Computed values

Ga2BAs2Sb (Imm2), (100) surface, 5.8 Å film / DFT (PBEsol) / surface energy σ 0.80 J/m²
NbB (I41/amd) / HSE06 hybrid DFT / mean atomic volume 11.3 Å^3/atom [measured: NbB (Cmcm): volume 11.39 Å³/atom (diffraction)]
ScAu2AgGa2 (#164), Zr dopant on a Sc site (Zr_{Sc}), substitution level 1/6 / r2SCAN meta-GGA / near-Fermi-level density of states (DOS, window half-width ≈ 0.4 eV) 0.436 states/eV per atom
Sr2Ag(010) slab (#12), thickness t = 8.6 Å / DFT (PBEsol) / work function Φ 2.71 eV
InGa4BP6 (#1), Pb dopant on a Ga site (Pb_{Ga}) (site 1 of 4), substitution level 1/8 / PBEsol+D3(BJ) (remark: doubtful: it includes the strain energy of another functional's geometry) / substitution energy 2.17 eV
ScCo6Ge6 (P6/mmm), (10-11) surface, 7.5 Å film / HISS / work function Φ 5.10 eV
ScZrRuGa (#99), neutral Ru vacancy (V_{Ru}), vs. pure elements, 32 atoms/cell / DFT (PBEsol) / E_form 1.76 eV
WC-type hafnium monosulfide (#187), O dopant on a S site (O_{S}), substitution level 1/18 / AM05 / near-Fermi-level density of states (DOS, window half-width ≈ 0.4 eV) 0.120 states/eV per atom
AuAl (#62), Zn dopant on an Al site (Zn_{Al}), with 25% zinc / HSE06 hybrid DFT / near-Fermi-level density of states (DOS, window half-width ≈ 0.4 eV) 0.193 states/eV per atom
CaFeO2Cl (C2/m), (100) surface, 9.4 Å film / HSE03 (remark: not the ground state; doubtful: this k-mesh is coarse for a metal) / electron affinity 4.80 eV
Sr2ZnNAs(100) slab (#11), thickness t = 13.0 Å / PBEsol+U / calculated smallest valence-to-conduction band gap at the same k-point 0.441 eV
La3Zn8GaIn3 (#1), pair in the close arrangement / r²SCAN+SOC / near-Fermi-level density of states (DOS, window half-width ≈ 0.4 eV) 0.388 states/eV per atom